Formula, Symmetry, Method, Result, experiment
tetragonal InZn₂NaTe₄, I4̄2m, r²SCAN+rVV10, net magnetic moment μ 0.00 μ_B/atom, -
tetragonal Cu₃GeS₄, I4̄2m, DFT-r2SCAN, average volume per atom 18.0 Å³ per atom, "Cu3GeS4 (C2/c): volume 28.57 Å³/atom (296 K, diffraction)"
Mn4FeAl5, P4/mmm, r²SCAN+DMFT at 600 K with a fixed double counting, "resistivity change with the assumed scattering rate scaled by 0.1 7 %; S²σ (paramagnetic, DMFT, T = 600 K) 0.0 μW/(cm K²); paramagnetic DMFT electronic thermal conductivity at 600 K 10.2 W m-1 K-1", -
Nb5Ge3B, P63/mcm, DFT-r2SCAN, average volume per atom 15.4 Å³ per atom, -
Ga4SnSb2Se, I-42m, DFT-r2SCAN, bulk modulus 51 GPa, -
Mg2B, P-3m1, DFT-r2SCAN, "charge-current spin polarization Pj (majority spin positive) 0.00 %; ħω_p (minimum over directions) 5.27 eV; maximum directional plasma frequency ωp,max 6.26 eV; ρλ product 13.1 10⁻¹⁶ Ω m²; ρ × λ (best axis) 12.1 10⁻¹⁶ Ω m²; ρ0λ along the worst transport axis 15.8 10⁻¹⁶ Ω m²", -
CaCu5-type Cu₅La, -, DFT-r2SCAN, volumetric mass density 8.14 g cm⁻³; decomposition energy (negative if stable) -12 meV/atom; E_coh per atom 4.04 eV per atom; density of states at the Fermi level 0.63 per eV per atom, -
hexagonal Sc₂Se₃O₉, P6₃/m, r²SCAN+rVV10, formation energy per atom -1.97 eV per atom, "Sc2Se3O9 (amorphous): formation enthalpy -660.91 kcal/mol, or -2.0471 eV/atom (298 K, solution calorimetry)"
monoclinic W₂SbAs₃O₁₂, Pm, "AMSET without the carriers' screening of phonons (r²SCAN's bands fitted to HSE06's, with spin-orbit coupling)", "μe (AMSET, 900 K) 2 cm² V⁻¹ s⁻¹; AMSET-calculated power factor (PF) at 900 K, maximised over electron concentration 2.5 μW/(cm K²); Seebeck coefficient calculated with AMSET at 900 K and an electron concentration of 10¹⁹ cm⁻³ -423 μV/K; zT_max (n-type, 900 K, assumed κ_lat) 0.16; AMSET electron mobility along the second-best axis at 900 K 3 cm² V⁻¹ s⁻¹; 1/τ_POP (electrons, pure crystal, 900 K) 573.5 per ps", -
Mg3As2, Ia-3, DFT-r2SCAN, net magnetic moment μ 0.00 μ_B/atom, -
monoclinic BeSiBiP, Cc, "r²SCAN, from the elastic constants", longitudinal elastic wave velocity of the polycrystalline aggregate 5.10 km/s; polycrystalline transverse sound velocity 3.10 km/s; θD from the elastic constants Cij 366 K, -
triclinic ordered CaZr₀.₅Ti₀.₅SiO₅, P1̄, DFT-r2SCAN, G 71 GPa; E-modulus 180 GPa, -
monoclinic Sc₆CN₂, C2/m, DFT-r2SCAN, formation energy per atom -1.15 eV per atom, -
monoclinic Sr₂OCN₂, C2/c, rev-vdW-DF2, average volume per atom 16.1 Å³ per atom, -
HfGe, Pnma, r²SCAN+rVV10, formation energy per atom -0.72 eV per atom, -
monoclinic NiCo₅, C2/m, DFT-r2SCAN, net magnetic moment μ 1.65 μ_B/atom, -